Calculated properties

| Compound | Space group | System | Functional | Remark | Result | experiment |
|---|---|---|---|---|---|---|
| TiFeB2(100) slab | Pmn21 | 7.5 Å film | r²SCAN | not the ground state; doubtful: it includes the strain energy of another functional's geometry | specific surface energy 3.4 J/m² | - |
| Sb2SeTe2 | R3m | freestanding sheet, 2 layers | PBE+D3(BJ) | doubtful | ionisation energy 5.3 eV | - |
| MoGe2(010) slab | Pnma | 5.2 Å film | r²SCAN | - | DOS near E_F (about ±0.2 eV) 0.486 states/eV per atom | - |
| MgCd3O4 | Pm-3m | - | PBE+D3(BJ) | doubtful: the cell and its end members may not have kept one structure | mixing energy relative to CdO and MgO in the Fm-3m structure 90.22 meV atom⁻¹ | - |
| α-cristobalite SiO2 | P43212 | (100) surface, 7.5 Å film | HSE06@PBE | - | electron affinity (EA) 1.8 eV | SiO2 (amorphous): electron affinity = 0.9 eV (298 K) |
| beta-Mn2V2O7 | - | neutral O vacancy defect (3-fold site), 33-atom cell | GGA-PBE | - | net spin magnetization integrated over the cell 32 Bohr magnetons; largest on-site spin moment 3.794 Bohr magnetons | - |
| Cd2Zn3O5 | R3m | Al substituting for Zn (site 1 of 3), 1 in 9 | GGA-PBEsol | - | theoretical energy separation between the highest filled and lowest empty states 0.000 eV | - |
| wurtzite CdS | P63mc | (10-10) surface, 7.3 Å film | GGA-PBE | - | ionisation energy 6.0 eV | CdS (P63mc): ionisation energy = 7.26 eV (photoemission) |
| wurtzite AlN | P63mc | - | HSE06@PBE | - | theoretical VBM–CBM gap 5.4 eV | band gap = 6.2 eV (2H, direct) |
| Gd2O3(0001) slab | R-3c | 5.0 Å film | GGA-PBEsol | - | largest on-site spin moment 6.772 Bohr magnetons | - |
| rhombohedral Al4C3(11-20) slab | - | 6.7 Å film | DFT-LDA | - | theoretical smallest valence-to-conduction band gap at the same k-point 1.675 eV | - |
| GaAlAsP | Cm | - | HSE | - | theoretical VBM–CBM gap 2.2 eV | - |
| MoCoSi | F-43m | Ru substituting for Co, 25% Ru | revPBE | doubtful | DOS near E_F (about ±0.4 eV) 0.804 states/eV per atom | - |
| TiSnS4 | P3m1 | - | PBE+D3(BJ) | - | length of lattice vector a 3.530 angstrom; lattice parameter c 11.48 angstrom | - |
| Si3C5 | P-43m | - | GGA-PBEsol | - | density 3.273 g cm⁻³; average nearest-neighbor distance 1.734 angstrom; length of lattice vector a 4.183 angstrom; average distance from C to its 4 nearest neighbors 1.783 angstrom; average distance from Si to its 4 nearest neighbors 1.871 angstrom | - |
| Zn3SeTe2 | P3m1 | - | GGA-PBE | - | enthalpy of formation -0.5 eV per atom | - |